Calculated properties

When Sc6In2O (space group P4/mmm) is calculated with DFT-r2SCAN, the calculated band gap is 0.00 eV.
We ran HSE06 with spin-orbit coupling on Ag2CdSiSeS3 (space group Pc) and found that its calculated band gap is 2.32 eV.
When KNaMg2Si4O10F2 (space group C2/m) is calculated with DFT-HSE06, the calculated band gap is 7.27 eV.
We ran DFT-PBEsol on BaSrNbSiO6 (space group F-43m) and found that its calculated band gap is 0.00 eV.
When Ag2GaAlTe4 (space group I-4) is calculated with HSE06+D3, the calculated band gap is 1.81 eV.
We ran DFT-HSE06 on CuIn5S8 thiospinel and found that its calculated band gap is 1.09 eV. As measured, CuIn5S8 (alloy, Fd-3m) has a band gap of 1.28 eV (300 K, photoresponse edge of a surface barrier).
When BaSi(PO4)2 (space group C2/m) is calculated with r²SCAN0, the calculated band gap is 8.57 eV.
When tetragonal GeO2 is calculated with DFT-HSE06, the calculated band gap is 3.74 eV. Experiment gives it a band gap of 4.6 eV (rutile, single crystal, spectroscopic ellipsometry).
When stannite Cu2CoSnS4 is calculated with DFT-HSE06, the calculated band gap is 1.53 eV.
When Cd2Ge2Sb3P (space group C2) is calculated with DFT-HSE06, the calculated band gap is 0.44 eV.
When marcasite-type RuP2 (space group Pnnm) is calculated with DFT-HSE06, the calculated band gap is 1.05 eV. In experiments on it, the optical gap is 1.0 eV (298 K, approximate, sintered sample, diffuse reflectance).
When Si2Te (space group Cmcm) is calculated with DFT-HSE06, the calculated band gap is 0.17 eV.
When Pr3GaTe2 (space group Fddd) is calculated with r²SCAN+rVV10 (remark: 4f levels left out), the calculated band gap is 0.00 eV.
We ran DFT-HSE06 on C4N6 (space group Cmce) and found that its calculated band gap is 2.99 eV.
We ran HSEsol on ZnSiAsP (space group I212121) and found that its calculated band gap is 1.73 eV.
We ran DFT-HSE06 on CaSn4Te5 (space group R-3m) and found that its calculated band gap is 0.57 eV.